compound, symmetry, system, functional, result, measured
monoclinic Sc5O6, C2/m, -, "phonons alone in r²SCAN, at 300 K", mean free path of electrons at 300 K in r2SCAN 6.8 nm, -
orthorhombic Sc4BS3, Cmmm, -, r2SCAN, width of the hyperbolic range of photon energy 0.00 eV; chroma C* 8; lightness L* 65; redness a* 2; yellowness b* 8; least plasma energy over polarisations 3.57 eV, -
CoTi3S6, R-3, -, r2SCAN, formation energy -1.41 eV/atom, -
BaZrSi3O9, P-6c2, -, r2SCAN, lattice thermal conductivity in r2SCAN at 300 K in the best direction 3.42 W/(m K), -
monoclinic Sr2InOsO6, P2_1/c, -, r2SCAN, largest atomic moment 1.38 μB; magnetisation 0.00 T; lead of parallel spins over the best other order -16 meV per magnetic atom, "ordered moment = 1.77 μB (for Os, by neutron diffraction)"
antiperovskite Mg3SbN, -, -, "AMSET without the carriers' screening of phonons (r²SCAN's bands fitted to HSE06's, with spin-orbit coupling)", mobility of holes at 600 K by AMSET 40 cm²/(V s); peak power factor with holes at 600 K by AMSET 9.4 μW/(cm K²); Seebeck coefficient with 10¹⁹ holes per cm³ at 600 K by AMSET 305 μV/K; peak figure of merit with holes at 600 K for an assumed lattice 0.39; mobility of holes at 600 K by AMSET along the second-best axis 40 cm²/(V s); rate at which polar phonons scatter holes in the pure crystal at 600 K 111.5 per ps, -
tetragonal YZnAsO, P4/nmm, -, HSE06, calculated least direct gap 1.81 eV; calculated band gap with spin-orbit coupling 1.70 eV, band gap = 1.9 eV (optical)
Ta2GaC MAX phase, P6_3/mmc, -, "Ziman's formula (on r²SCAN's electron-phonon coupling, with PBEsol's spin-orbit correction)", "rise of the phonon-limited resistivity with temperature at 300 K in r2SCAN, with any correction for spin-orbit coupling 0.390 % per K", -
monoclinic Sn5Te6, C2/m, -, r²SCAN+rVV10, density 6.38 g/cm³; energy above competing phases 16 meV/atom; cohesive energy 3.19 eV/atom; states at Fermi level 0.45 per eV per atom, -
monoclinic Fe5C2, C2/c, (311) surface plane, r2SCAN, surface energy 2.21 J/m2, -
tetragonal Co5Si2B, I4/mcm, -, r2SCAN, largest atomic moment 1.44 μB; magnetisation 0.76 T; size of the spin polarisation at Fermi level 35 %; lead of parallel spins over the best other order 39 meV per magnetic atom, -
Sr5Bi2Te2S6, P-3m1, "temperature: 600, bands: hse06, doping: 19", "Boltzmann transport at a constant relaxation time (r²SCAN's bands fitted to HSE06's, with spin-orbit coupling)", Seebeck coefficient with 10¹⁹ electrons per cm³ at 600 K from the bands alone -211 μV/K; conductivity mass with 10¹⁹ electrons per cm³ at 600 K 0.31 mₑ; complexity factor with 10¹⁹ electrons per cm³ at 600 K 0.7; peak power factor with electrons at 600 K for 10 fs 4.3 μW/(cm K²); peak power factor with electrons at 600 K for 10 fs along the best axis 6.4 μW/(cm K²); ratio of the best axis's peak power factor with electrons at 600 K to the worst axis's at that doping 1000, -